At the HSE06 level, rhombohedral GaIn3YN5 (R3m) (using the ScIn3GaN5 cell parameters) (remark: without LO-TO splitting) shows an ω_max(Γ) of 724 cm^-1.
At the MACE-MPA-0 (machine-learned potential) level, V-phase AlSc2Si2 shows a volume per atom of 17.3 A^3/atom.
At the LDA level, trigonal Zn3MgSe2Te2 (P3m1) shows a volume per atom of 25.7 A^3/atom.
At the r2SCAN level, tetragonal PdRb2H4 (P4_2/mnm) shows a ρ_calc of 3.171 g/cm^3, an average nearest-neighbor distance ⟨d_NN⟩ of 2.026 Å, a unit-cell parameter a of 5.865 Å, a cell length c of 8.566 Å and an average bond length from Rb to its 8 closest atoms of 2.993 Å. Experimentally, it has a = 5.827, c = 8.495 Å.
According to HSE06, BaSrPtBr (P21/m) has a formation energy of -1.39 eV/atom.
According to HSE06, orthorhombic CrMoB2 (Amm2) (remark: without LO-TO splitting) has an ω_max(Γ) of 794 cm^-1.
At the HSE06 level, orthorhombic PbO (Pnma) (P = 3 GPa) shows a calculated bandgap of 2.38 eV. Experimentally, PbO (phase not stated) at ambient pressure has a band gap of 2.0 eV (indirect).
According to SevenNet-0 (machine-learned potential), trigonal Al2Ga3TlN6 (P3m1) has a C44 of 60.53 GPa, an isotropic Poisson ratio (VRH) of 0.302, an aggregate compressional wave velocity V_P of 6.434 km/s, a S-wave velocity of the polycrystalline material of 3.427 km/s and a θ_D from the mean sound velocity of 494.2 K.
At the LDA level, TiSiN2O (Cc) (remark: doubtful) shows an average electron effective mass of 3.38 m_0.
According to HSEsol, orthorhombic AuAgY2Ca2Te6 (Amm2) (-1% biaxial strain parallel to (001)) has a calculated bandgap of 1.22 eV.
According to WC, hexagonal ZrK2H6 (P-62m) has a θ_D from the mean sound velocity of 430.7 K.
According to PET-OMat-S (machine-learned potential), Y3AlN (Pm-3m) has a highest Γ-point phonon frequency of the simulation cell of 418.5 cm^-1.
According to PET-OMat-S (machine-learned potential), Mg2BeCd3Te6 (P3m1) has a K_0 of 37 GPa.
According to EAM (force field), cubic Ni2Ti (Fd-3m) (-1.6% [001] uniaxial strain) has a volume per atom of 12.8 A^3/atom.
At the rVV10 level, orthorhombic H5NBr2 (Imm2) (P = 2 GPa) shows a lowest ω_opt(Γ) (< 0 if imaginary) of 78.82 cm^-1.
According to PBEsol+SOC, orthorhombic Pd2FeCr2 (Cmcm) has a net magnetization of 0.65 μB/atom.
According to PBEsol, Pb6CdSe7 (I4/mmm) (+1% biaxial strain in the (110) plane) has a strain energy per atom of 2.348 meV atom⁻¹ and an avg. in-plane stress (+ = tension) of 1.324 GPa.
At the MS-PBEl level, Rh2ZnSi (P4/mmm) shows a formation energy of -0.70 eV/atom.
According to r2SCAN+rVV10, rhombohedral MoBaF6 (R-3m) has a volume per atom of 14.6 A^3/atom.
At the HSE06+D3(BJ) level, monoclinic InSbS3 (C2/m) (+0.5% biaxial strain parallel to (100)) shows a volume per atom of 23.3 A^3/atom.
At the PBEsol level, monoclinic Ga2Na2S3Se (C2) shows an average electron effective mass of 0.25 m_0.
At the PBEsol level, YAlTe3 (P21/m) (remark: doubtful) shows a relative permittivity ε_r (electronic contribution, averaged over directions) of 7.826 and a mean long-wavelength refractive index of 2.798.
According to PBEsol, rhombohedral BiOsBa2O6 (R-3) (P = 6 GPa) (remark: not the ground state) has a lowest ω_opt(Γ) (< 0 if imaginary) of 50.13 cm^-1.
At the PET-OMAD-S (machine-learned potential) level, trigonal In6NP2As3 (P3m1) (-2% biaxial strain parallel to (0001)) shows a volume per atom of 24.4 A^3/atom.